DFT results

Compound & Symmetry & System & Theory & Remark & Result & experiment \\
\hline
cubic ordered Hg0.25Zn0.75Te & P-43m, #215 & - & HSE & - & theoretical lowest direct bandgap 1.60 eV & - \\
rhombohedral Mg16Co3O19 & R-3, #148 & - & HSE & - & theoretical E_gap 4.45 eV & - \\
monoclinic Cd2SbBr2 & P21/c, #14 & - & r²SCAN+D4 & - & magnetization M 0.00 μ_B/atom & - \\
2H-CoO2H & - & - & r²SCAN+rVV10 & - & volume 7.5 Å³/atom & volume = 7.77 Å³/atom (diffraction) \\
Mg2Zn16P6Se9 & F222 & neutral Zn vacancy & r²SCAN+rVV10 & - & change in total supercell magnetisation on introducing a vacancy 0.00 μB & - \\
WRe7 & Fm-3m & (331) surface & r²SCAN & - & surface energy γ 3.22 J/m2 & - \\
Mo3O8 & P21 & - & r²SCAN+U & - & theoretical density 3.76 g/cm3; energy relative to competing phases 35 meV atom⁻¹ & - \\
orthorhombic RbY2AgSe4 & Cmcm, #63 & - & r²SCAN+rVV10 & - & energy relative to competing phases 19 meV atom⁻¹ & - \\
TlIn3O3(OH)5F & Cm & - & HSE06+D3 & - & theoretical E_gap 2.91 eV & - \\
monoclinic Na2SrGeSb2(PO4)6 & C2/c, #15 & - & r²SCAN & - & area-weighted mean surface energy from the Wulff construction 0.78 J/m2; dominant facet family's share of the equilibrium crystal shape (ECS) area 44 %; equilibrium crystal shape (ECS) flatness 1.93; elongation of the Wulff polyhedron 1.18; energy of formation of a 5 nm nanocrystal -2.177 eV/atom & - \\
monoclinic KLa5C2Cl10 & P21/c, #14 & - & DD-r²SCANH with r²SCAN's spin-orbit coupling & - & theoretical E_gap 3.64 eV & - \\
Ca5Mg4(AsO4)6 & I4122 & ion: Mn2+, site: Mg & a hybrid's calculation of manganese's light (HSE06 ΔSCF on r²SCAN+U's structure, scaled to measurement) & - & emission energy Eem of Mn²⁺ 1.82 eV & - \\
orthorhombic Li4TaN3 & Ibca, #73 & - & r²SCAN & - & bulk modulus K 90 GPa & - \\
trigonal CaBi2O6 & P-31m, #162 & - & HSEsol & - & theoretical E_gap 2.89 eV & - \\
Ba4Ir3O10 & Cmce & - & r²SCAN & - & G 48 GPa; Young's modulus 126 GPa & - \\
rhombohedral Nd12ScMg45 & R-3m, #166 & interstitial hydrogen atom (H(i)) & r²SCAN & 4f moments left out & binding energy (BE) of one additional H atom 0.81 eV; relaxation volume of one H interstitial 0.7 Å^3; difference in total cell magnetic moment (with minus without one interstitial H atom) 0.07 μB & - \\